DFT results

Q: What does PET-OMat-S (machine-learned potential) give for ZnPt2Se3 (space group P-3m1)?
A: The lowest Γ-point phonon frequency excluding acoustic modes (imaginary reported as negative) is 68.09 cm^-1.

Task: estimate the r2SCAN+rVV10 result for Ag2Sb (space group P4/nmm).
Answer: D(E) averaged from about 0.2 eV below to about 0.2 eV above E_F 0.340 states/eV per atom

Q: What does r2SCAN give for Ga2ZnLi (space group P2/m)?
A: The cell volume per atom is 15.5 Å³/atom.

Task: estimate the RPBE result for Mo3FeN4 (space group P2/m) (+3% uniaxial strain along [010]).
Answer: total magnetic moment per atom 0.35 μB per atom

Task: estimate the PET-OMAD-S (machine-learned potential) result for scheelite lanthanum niobate (biaxially strained by +2% in the (001) plane).
Answer: strain-induced change in total energy 6.348 meV atom⁻¹ and average in-plane stress (tensile positive) 3.307 GPa

Q: What does PET-OMAD-S (machine-learned potential) give for SnSi3C2Ge2 (space group Pmm2) (-1.5% strain applied along the [010] axis) (remark: doubtful: it relaxed to a cell whose proportions differ from the given one's by over 8%)?
A: The cell volume per atom is 16.3 Å³/atom.

Q: What does HSE06@PBE give for NbTaY2O8 (space group C2) (biaxially strained by +2% in the (001) plane)?
A: The computed band-gap energy is 5.69 eV.

Q: What does GFN1-xTB (tight binding) give for Al4SbAs3 (space group P-43m) (biaxially strained by +0.75% in the (001) plane)?
A: The cell volume per atom is 22.7 Å³/atom.

Q: What does LDA give for Na4Br3Cl (space group Pm-3m) (under 2 GPa pressure)?
A: The hole effective mass m_h* harmonically averaged over directions is 0.906 m_e.

Q: What does PET-MAD-S 1.6 (machine-learned potential) give for Nb5ZrN6 (space group P-6m2)?
A: The cell volume per atom is 10.9 Å³/atom.

Q: What does HSE06@PBE give for rutile germania?
A: The computed band-gap energy is 2.93 eV.
In the lab, GeO2 (P42/mnm) shows a band gap of 4.68 eV (rutile).

Q: What does r2SCAN give for Si2GeSn (space group P3m1) (+3% biaxial strain in the (0001) plane)?
A: The computed band-gap energy is 0.00 eV.

Task: estimate the SevenNet-0+D3(BJ) (machine-learned potential) result for W2SeTe3 (space group P-3m1) (at 4 GPa).
Answer: cell volume per atom 22.1 Å³/atom

Task: estimate the HSE06@PBE result for Al2Ga2AsP3 (space group Fmm2) (+1% strain applied along the [010] axis).
Answer: computed band-gap energy 2.11 eV

Task: estimate the PET-OMat-S (machine-learned potential) result for GaB3PSb2As (space group Pm).
Answer: bulk elastic modulus 92 GPa

Q: What does GW (G₀W₀@PBEsol) give for GaAl2N3 (space group P-3m1)?
A: The computed minimum direct energy gap is 5.543 eV.
As measured, GaAl2N3 (alloy, P63mc) has a band gap of 4.87 eV (film, optical transmittance and reflectance).

Task: estimate the PBEsol result for MoRuCN (space group P-6m2).
Answer: cell length a 2.867 Å, c 11.09 Å, theoretical density 9.383 g/cm^3 and average distance from each atom to its closest neighbor 2.132 Å

Q: What does PBEsol give for CoNi3Si8 (space group Pmmm) (+3.6% uniaxial strain along [001], other dimensions held) (remark: doubtful: the k-mesh, or the interpolation on it, may be too coarse)?
A: The D(E) averaged from about 0.4 eV below to about 0.4 eV above E_F is 0.221 states/eV per atom.

Q: What does MACE-MPA-0 (machine-learned potential) give for Li4H3O3I (space group P21/m)?
A: The cell volume per atom is 14.4 Å³/atom.

Task: estimate the PBE result for tetragonal lanthanum dicarbide (+0.8% strain applied along the [001] axis).
Answer: cell volume per atom 17.2 Å³/atom
When unstrained LaC2 (I4/mmm) is measured, the volume is 16.95 Å³/atom (diffraction).

Q: What does r2SCAN give for beta-bismuth(III) oxide?
A: The cell volume per atom is 17.3 Å³/atom.
When it is measured, the volume is 16.88 Å³/atom (diffraction).

Q: What does PBE+U give for SbCoO3 (space group Pnma)?
A: The total magnetic moment per atom is 0.00 μB per atom.

Q: What does revPBE give for Sn2ZnCdO6 (space group R3)?
A: The cell volume per atom is 13.1 Å³/atom.

Task: estimate the SevenNet-l3i5 (machine-learned potential) result for In4SbP3 (space group P-43m).
Answer: G_VRH 26.45 GPa, isotropic Young's modulus in the Voigt–Reuss–Hill (VRH) scheme 66.84 GPa, single-crystal elastic constant C11 74.83 GPa, single-crystal elastic constant C12 33.32 GPa, single-crystal elastic constant C44 31.10 GPa and Poisson's ratio (Voigt–Reuss–Hill average) 0.264

Task: estimate the GW (G₀W₀@PBE) result for HfSSe (space group P3m1) (+1.5% strain applied along the [1-100] axis).
Answer: computed minimum direct energy gap 2.390 eV

Q: What does optB86b-vdW give for VTiHfN3 (space group P3m1) (remark: doubtful)?
A: The D(E) averaged from about 0.2 eV below to about 0.2 eV above E_F is 0.516 states/eV per atom.

Q: What does r2SCAN give for ZrSiO4 (space group F-43m) (remark: doubtful: it includes the strain energy of another functional's geometry)?
A: The enthalpy of formation is -3.24 eV per atom.
When ZrSiO4 (I41/amd) is measured, the formation enthalpy is -2024 kJ/mol (298 K, NIST-JANAF thermochemical tables).

Task: estimate the PBE result for a sheet of NbW2S5Se (remark: doubtful).
Answer: WF 5.59 eV

Task: estimate the PBE result for CrTiO2 (space group P-3m1) (remark: doubtful).
Answer: cell volume per atom 10.3 Å³/atom

Q: What does PBEsol give for CsAlF4 (cesium tetrafluoroaluminate) (space group I-4m2) (remark: doubtful)?
A: The average distance from each atom to its closest neighbor is 1.918 Å, the cell length a is 7.560 Å, the c is 4.021 Å and the ⟨d_NN⟩ (Al site, 4-fold coordination) is 1.696 Å.

Q: What does GW (G₀W₀@PBE) give for Li3PS4 (space group I-42m) (+2% uniaxial strain along [110])?
A: The computed band-gap energy is 4.53 eV.

Q: What does PBE+D3(BJ) give for TlInNSb (space group P3m1)?
A: The lowest Γ-point phonon frequency excluding acoustic modes (imaginary reported as negative) is 26.87 cm^-1.